When Hg7 Se3 Te4 in Cm is calculated with HSE06, the calculated energy of the lowest unoccupied state relative to the highest occupied state is 0.068 eV. When a (010)-oriented As5 P1 Sc6 surface in C2/m (11.4 Å thick film) is calculated with r2SCAN, the surface energy is 1.45 J m⁻². When a (10-10)-oriented Ga1 O1 Sc3 surface in P63/mmc (5.3 Å thick film) is calculated with r2SCAN, the surface energy is 1.31 J m⁻². When Cu4 Fe1 Pt3 in P-1 is calculated with PBEsol+DMFT, the max. long-lived d moment (PM state) is 2.652 μ_B and the largest unscreened (instantaneous) d-shell local moment is 2.820 μ_B. We ran SevenNet-0 (machine-learned potential) on ordered Ta0.5Nb0.5Fe3 in P4/mmm and found that its alloy formation enthalpy from the Pm-3m parent compounds NbFe3 and TaFe3 is -0.017 meV atom⁻¹. We ran r2SCAN+rVV10 on a neutral niobium self-interstitial in Nb3 Ni5 Sb5 in C2 (26-atom cell, chemical potentials of the pure elements) and found that its defect formation enthalpy ΔH_f is 0.98 eV. Experimentally, undoped LaAlO3 (rhombohedral perovskite, R-3c) has a band gap of 5.5 eV (single crystal, 300 K, VUV optical absorption). We ran optB88-vdW on sodium incorporated on the aluminum sublattice in rhombohedral perovskite LaAlO3 (1-in-8 replacement) and found that its calculated largest energy gap near the Fermi level is 4.179 eV and its calculated energy of the lowest unoccupied state relative to the highest occupied state is 0.000 eV. When a (010)-oriented Mo1 Ta2 Ti1 surface in Immm (6.9 Å thick film) is calculated with r2SCAN+SOC, the surface energy is 2.46 J m⁻². We ran GAM on Nb5MoPt2 in P-4m2 (remark: doubtful: it includes the strain energy of another functional's geometry) and found that its alloy formation enthalpy from the Pm-3n parent compounds Mo3Pt and Nb3Pt is 5.412 meV atom⁻¹. We ran HSE12s on gallium incorporated on the indium sublattice in In1 N1 Ti2 in P63/mmc (1-in-8 replacement) and found that its density of states within about 0.4 eV of the Fermi energy is 0.360 states/eV per atom. When a (100)-oriented In1 Sc2 Zr1 surface in I-4m2 (4.3 Å thick film) is calculated with r2SCAN, the density of states within about 0.2 eV of the Fermi energy is 1.468 states/eV per atom. We ran HSE06 on a neutral Sb vacancy in In4As3Sb in P-4m2 (32-atom cell, from the pure elements) (remark: doubtful: it includes the strain energy of another functional's geometry) and found that its defect formation enthalpy ΔH_f is 2.70 eV. When a (100)-oriented B2 Ti2 W1 surface in P4/mbm (9.0 Å thick film) is calculated with r2SCAN, the density of states within about 0.2 eV of the Fermi energy is 0.545 states/eV per atom. We ran PET-OMAD-S (machine-learned potential) on neutral antisite palladium on the scandium sublattice (next to 8 Pd and 6 Sc) in Ir1 Pd3 Sc4 in P4/mmm (32-atom cell, chemical potentials of the pure elements) and found that its defect formation enthalpy ΔH_f is 0.66 eV. When Ba2 Bi2 Mg1 in Ibam is calculated with PBEsol, the formation energy from the elements is -0.85 eV per atom. When Fe substituting for Cu in CoPtPdCu in P4mm (1 in 8) is calculated with r2SCAN, the density of states within about 0.4 eV of the Fermi energy is 0.670 states/eV per atom, the spin polarisation in the vicinity of the Fermi level is -53.13 %, the total magnetic moment per cell is 24.58 μ_B and the largest local magnetic moment (spin contribution) is 3.479 μ_B. We ran r2SCAN on La3Pt2Ge2 in Immm and found that its unit cell dimension a is 4.339 angstrom, its lattice constant b is 4.402 angstrom, its lattice parameter c is 18.65 angstrom, its D_calc is 8.874 g/cm³, its average nearest-neighbor distance is 2.802 angstrom and its average distance d_avg from Pt to the 5 nearest atoms is 2.749 angstrom. When a (10-10)-oriented As1 Cr1 Pd1 surface in P-62m (11.2 Å thick film) is calculated with PBEsol, the density of states within about 0.2 eV of the Fermi energy is 0.511 states/eV per atom, the spin polarisation in the vicinity of the Fermi level is 32.59 % and the largest local magnetic moment (spin contribution) is 3.386 μ_B. We ran HSE06 on a (010)-oriented Ag1 Au2 Cu1 Sn2 surface in Cmme (19.9 Å thick film) and found that its E_vac − E_F is 4.58 eV. We ran PBEsol on Cu substituting for Ir (site 3 of 3) in Ca2Ir4NiP3 in P-4m2 (1 in 12) (remark: doubtful: it relaxed to a cell whose proportions differ from the given one's by over 8%) and found that its density of states within about 0.4 eV of the Fermi energy is 0.515 states/eV per atom. We ran r2SCAN+D3(BJ) on neutral antisite tellurium on the cadmium sublattice (site 2 of 6) in Cd6 S2 Se1 Te3 in P3m1 (36-atom cell, chemical potentials of the pure elements) and found that its defect formation enthalpy ΔH_f is 2.99 eV. We ran PBEsol on Ba1 F4 H2 O2 Te1 in Pmn21 and found that its lowest optical phonon frequency at Γ (imaginary shown as negative) is 57.25 cm-1. When a (100)-oriented In4 Sb1 Te3 surface in I4/mmm (12.3 Å thick film) is calculated with r2SCAN+SOC, the E_vac − E_F is 4.48 eV. When a (100)-oriented Ga1 Rh1 Ru1 Ta1 surface in I-4m2 (6.2 Å thick film) is calculated with AM05 (remark: doubtful: it includes the strain energy of another functional's geometry), the surface energy is 2.75 J m⁻². We ran PBEsol on S2 Se2 Sn1 Ti1 in Cm and found that its density of states within about 0.4 eV of the Fermi energy is 0.305 states/eV per atom. When La7 Sr1 in Immm is calculated with r2SCAN+SOC, the density of states within about 0.2 eV of the Fermi energy is 1.546 states/eV per atom. We ran r2SCAN on Ga1 In1 Pd12 W2 in I4/mmm and found that its D_calc is 12.53 g/cm³, its average nearest-neighbor distance is 2.733 angstrom, its unit cell dimension a is 5.539 angstrom, its lattice parameter c is 15.81 angstrom, its average distance d_avg from In to the 12 nearest atoms is 2.825 angstrom and its average distance d_avg from Ga to the 12 nearest atoms is 2.807 angstrom. We ran r2SCAN on chromium incorporated on the selenium sublattice (site 2 of 2) in β-SeO2 in Pmc21 (1-in-8 replacement) and found that its total magnetic moment per cell is 2 μ_B and its largest local magnetic moment (spin contribution) is 1.546 μ_B. We ran r2SCAN+SOC on Au1 Pd4 Sn1 in C2/m and found that its density of states within about 0.2 eV of the Fermi energy is 0.388 states/eV per atom. When a (0001)-oriented film of Al3 Cr1 (~9 Å thick, outermost Al replaced by In) is calculated with MS0, the net magnetization is 0.73 μ_B/atom. We ran r2SCAN+D4 on bismuth incorporated on the mercury sublattice in Cd1 Hg2 S3 in C2 (1-in-8 replacement) (remark: doubtful: it includes the strain energy of another functional's geometry) and found that its substitution energy E_sub is 0.80 eV. When selenium incorporated on the tellurium sublattice (site 2 of 2) in Pd1 Te2 in Pnma (1-in-16 replacement) is calculated with N12 (remark: doubtful: it includes the strain energy of another functional's geometry), the substitution energy E_sub is 0.25 eV.